Calculated properties

Calculations on FeCoPdCu [Pmmm] with GGA-PBEsol yield a net spin moment of 1.22 μB/atom.
In the lab, Ni (Fm-3m) shows a saturation moment per atom of 0.61 μB (fcc, 298 K). Calculations on fcc nickel with r2SCAN meta-GGA yield a net spin moment of 0.70 μB/atom.
With DFT-LDA, we obtain for La2RuAlO6 [I4/m] (+0.5% biaxial strain in the (001) plane) a net spin moment of 0.10 μB/atom.
Calculations on CoPtNi2 [#47] with WC yield a net spin moment of 0.83 μB/atom.
In experiments on PtFe (P4/mmm), the net moment is 1.7 μB/atom. With DFT-LDA, we obtain for PtFe [#221] (remark: not the ground state) a net spin moment of 1.66 μB/atom.
With GGA-PBE, we obtain for NbMoV2O8 [#47] a net spin moment of 0.33 μB/atom.
Calculations on Fe3CoNi8 [#10] ((010) in-plane biaxial strain of +3%) with GGA-PBE yield a net spin moment of 1.24 μB/atom.
With PBE+U, we obtain for Ba2ScCoO5 [#74] a net spin moment of 0.00 μB/atom.
With PBE+U, we obtain for a two-dimensional (2D) nanosheet of VSSe (isotropic in-plane strain of -1%) a net spin moment of 0.33 μB/atom.
Calculations on MnAuNiIn [#216] with GGA-PBEsol yield a net spin moment of 1.00 μB/atom.
Calculations on TiCo [#221] (at 12 GPa) with RPBE (remark: doubtful) yield a net spin moment of 0.41 μB/atom.
Calculations on NbVSe4 [#187] (at the lattice parameters of NbVS4) with PBE+D3(BJ) yield a net spin moment of 0.14 μB/atom.
Calculations on Mn6SbCoO12 [#1] with PBE+U yield a net spin moment of 1.30 μB/atom.
With GGA-PBEsol, we obtain for VReS2Te2 [#187] (at the lattice parameters of NbReS2Te2) a net spin moment of 0.14 μB/atom.
With rev-vdW-DF2, we obtain for FeNiBr4 [#12] a net spin moment of 1.00 μB/atom.
Calculations on Ba3ZnCrO6 [#167] with PBE+U yield a net spin moment of 0.00 μB/atom.